DFT results

| Crystal | Space group | Case | Functional | Remark | Result | lab value |
|---|---|---|---|---|---|---|
| tetragonal Cs2TlVSe4 | I-42m, #121 | - | PBEsol | doubtful | hole conductivity effective mass (directional harmonic mean) 1.260 m_0 | - |
| orthorhombic MoCoRh5Al | Pmmm, #47 | - | PBEsol | - | calculated VBM–CBM gap 0.00 eV | - |
| rhombohedral CaNi4O8 | R-3m, #166 | - | PET-OMat-S (machine-learned potential) | - | wavenumber of the lowest-lying optical phonon at the Brillouin zone centre (negative if imaginary) 121.8 cm^-1 | - |
| AgAuAl2 | P4mm | - | PET-OMAD-S (machine-learned potential) | - | maximum zone-centre vibrational frequency of the computational cell 324.1 cm^-1 | - |
| PdAgO2 | Pmmm | +2% biaxial strain in the (001) plane | r²SCAN | - | unit-cell parameter a 3.058 Å; length of lattice vector b 3.422 Å; lattice constant c 5.319 Å; density 7.348 g/cm^3; nearest-neighbor distance averaged over all atoms 2.056 Å; shortest bond length from Pd to its first coordination sphere 2.015 Å | - |
| rhombohedral BaPdAgZn | R3m, #160 | - | MACE-MPA-0 (machine-learned potential) | - | wavenumber of the lowest-lying optical phonon at the Brillouin zone centre (negative if imaginary) 47.09 cm^-1 | - |
| trigonal NbMoAl10 | P312, #149 | - | r²SCAN-L | - | cell volume per atom 15.4 Å^3/atom | - |
| orthorhombic MnSe | Cmc21, #36 | - | PBEsol | - | cell volume per atom 23.1 Å^3/atom | MnSe (P63mc): volume 24.70 Å³/atom (diffraction) |